When AlCaRh (Pnma) is calculated with r2SCAN, the volume is 19.3 Å³/atom.

When Nb4Rh17Te4 (C222) is calculated with r2SCAN, the volume is 17.3 Å³/atom.

When Cu2Ir3Pt19Si12 (P-42m) is calculated with r2SCAN, the volume is 15.1 Å³/atom.

When Hf3Lu2 (P2/m) is calculated with r2SCAN, the volume is 24.8 Å³/atom.

When Cu7MgMo3O20S (Pm) is calculated with HSE06, the volume is 13.4 Å³/atom.

We ran r2SCAN on HfNSc3 (R-3m) and found that its volume is 18.9 Å³/atom.

When AsLiMgO4 (Pnma) is calculated with r²SCAN+U, the volume is 10.8 Å³/atom.

We ran r²SCAN+U on spinel In2MnO4 and found that its volume is 13.2 Å³/atom.

We ran HSE06 on aragonite-type samarium borate and found that its volume is 11.3 Å³/atom. Experimentally, SmBO3 (P1) has a volume of 11.80 Å³/atom (diffraction).

When IrOs16Ru15Si32 (Im-3m) is calculated with r2SCAN, the volume is 12.5 Å³/atom.

We ran r2SCAN on ZnV3O6 (R3) and found that its volume is 9.9 Å³/atom.

We ran PBEsol on Ac3B6C3Ni4Rh2 (I4/mmm) and found that its volume is 12.4 Å³/atom.

When CdLu7O24W4 (P1) is calculated with r²SCAN+U, the volume is 12.0 Å³/atom.

We ran r²SCAN+rVV10 on Bi5LaS4Se4 (R-3m) and found that its volume is 28.4 Å³/atom.

We ran r²SCAN+U on BeCa3O32V12 (P1) and found that its volume is 13.3 Å³/atom.

When In2Ga4O9 (P63/mcm) is calculated with r2SCAN, the volume is 11.0 Å³/atom.

When CClTa2 (R-3m) is calculated with r2SCAN, the volume is 15.4 Å³/atom.

We ran HSEsol on Ag7Al7Te32Tl2Zn16 (Cm) and found that its volume is 29.3 Å³/atom.

We ran r²SCAN+rVV10 on C5Cs (Cmmm) and found that its volume is 13.2 Å³/atom.

When AcB6C3La2Ni6 (I4/mmm) is calculated with r2SCAN, the volume is 11.9 Å³/atom.

When CaO12Sn3Ti4 (P-1) is calculated with PBEsol, the volume is 14.2 Å³/atom.

We ran r2SCAN on ZrFeSi (Pnma) and found that its volume is 15.4 Å³/atom.

When As6GdS35Sb17Te (P1) is calculated with r²SCAN+rVV10, the volume is 24.7 Å³/atom.

When Mg4O5Zn (I4/mmm) is calculated with HSE06, the volume is 9.4 Å³/atom.

When B6Nb2SiTi2 (P-6m2) is calculated with r2SCAN, the volume is 10.1 Å³/atom.

We ran r2SCAN on Sn3Sr5 (I4/mcm) and found that its volume is 38.1 Å³/atom. When Sn3Sr5 (I4/mcm) is measured, the volume is 36.60 Å³/atom (diffraction).

When Ti2W2AlC3 (P63/mmc) is calculated with r2SCAN, the volume is 11.6 Å³/atom.

When GaGe2P (R3m) is calculated with HSE06, the volume is 21.7 Å³/atom.

When V2O5 (P-4m2) is calculated with r2SCAN, the volume is 12.6 Å³/atom. Measurements on V2O5 (Pmmn) find a volume of 12.65 Å³/atom (diffraction).

We ran r2SCAN on C2NiSc (Amm2) and found that its volume is 10.6 Å³/atom.

When MgAlF5 (C2/c) is calculated with r2SCAN, the volume is 11.2 Å³/atom.

When Ca6Au5Sb (Immm) is calculated with r2SCAN, the volume is 24.4 Å³/atom.